* AlInGa4As6 in Cm: r2SCAN E_f -0.47 eV/atom
* BiSbTe3 in C2/m, two-dimensional (2D) nanosheet, 1 layer: PET-OMAD-S+D3(BJ) (machine-learned potential) E_f -0.03 eV/atom
* PbSeO3 in P21/m: LDA E_f -1.08 eV/atom [measured: formation enthalpy -537.6 kJ/mol (monoclinic, 298 K)]
* ordered Hf0.5Zr0.5Mo2 in F-43m: SevenNet-0 (machine-learned potential) E_f -0.26 eV/atom
* ordered InAl0.5Ga0.5O3 in R3: PBE (remark: doubtful: it includes the strain energy of another functional's geometry) E_f -1.91 eV/atom
* BN in P-6m2, sheet, 1 layer: rSCAN (remark: doubtful: it includes the strain energy of another functional's geometry) E_f -1.38 eV/atom
* InSbTe3 in R3m: PBEsol+D3(BJ) (remark: doubtful: it includes the strain energy of another functional's geometry) E_f -0.16 eV/atom
* Fe2CoPt2Mn2Ni in C2/m: r2SCAN (remark: doubtful: it includes the strain energy of another functional's geometry) E_f -0.17 eV/atom
* corundum-type Ti2O3 in R-3c: SevenNet-0 (machine-learned potential) E_f -2.93 eV/atom [measured: formation enthalpy -1520.9 kJ/mol (β, 298 K)]
* ordered Al0.125In0.625Ga0.25Te0.375Se0.625 in Pm: r²SCAN+D3(BJ) E_f -0.55 eV/atom
* ordered Hf0.2Ti0.8N in R-3m: r2SCAN E_f -1.92 eV/atom
* ordered Ta0.25Nb0.75O2 in C2/m: PBEsol (remark: doubtful: it includes the strain energy of another functional's geometry) E_f -2.62 eV/atom
* PdSn4 in Ccce: r2SCAN E_f -0.15 eV/atom [measured: formation enthalpy -135 kJ/mol, or -0.2798 eV/atom]
* Be2GaTi3 in P-3m1: PET-MAD-S 1.6 (machine-learned potential) E_f -0.25 eV/atom
* ReSTe in P63mc: PBE+D3(BJ) E_f -0.10 eV/atom
* Ga2Sc2P3N in I4/mmm: WC (remark: doubtful: it includes the strain energy of another functional's geometry) E_f -0.79 eV/atom
* GeBiSbTe4 in P2/m, two-dimensional (2D) nanosheet, 1 layer: rev-vdW-DF2 E_f -0.10 eV/atom
* Cu3Ru in Pm-3m: PET-OMat-S (machine-learned potential) E_f 0.29 eV/atom
* Zr5C2N3 in C2/m: PBEsol E_f -1.60 eV/atom
* SbNbS4 in P2/m: LDA (remark: doubtful: it includes the strain energy of another functional's geometry) E_f -0.73 eV/atom
* Nb2WMoS8 in Cm: PBE+D3(BJ) E_f -1.07 eV/atom
* Ba4Mg2P3Cl3 in C2/m: SevenNet-0 (machine-learned potential) E_f -1.46 eV/atom
* MnFe2Ni3 in P2/m: PBEsol E_f -0.01 eV/atom
* ordered GaTe0.25Se0.75 in Cm: MACE-MPA-0+D3(BJ) (machine-learned potential) E_f -0.52 eV/atom
* BiSb5Se2Te7 in Cm, sheet, 1 layer: SevenNet-l3i5+D3(BJ) (machine-learned potential) E_f -0.11 eV/atom
* BeZn2S2Se in P3m1: r2SCAN E_f -0.93 eV/atom
* Y2AlSi2 in Immm: revPBE (remark: doubtful: it includes the strain energy of another functional's geometry) E_f -0.73 eV/atom
* ordered Ga0.5Al0.5Sb in R3m: PBEsol (remark: doubtful: it includes the strain energy of another functional's geometry) E_f -0.11 eV/atom
* Ni3Zn3Ge2 in Pmm2: vdW-DF2 (remark: doubtful: it includes the strain energy of another functional's geometry) E_f 0.12 eV/atom
* ordered Hf0.5Zr0.5N in C2/m: PBE E_f -1.66 eV/atom
* Cs2SiCl3F3 in Fmm2: r2SCAN E_f -2.59 eV/atom
* Ti4CN in I-4m2: r2SCAN (remark: doubtful: it includes the strain energy of another functional's geometry) E_f -1.10 eV/atom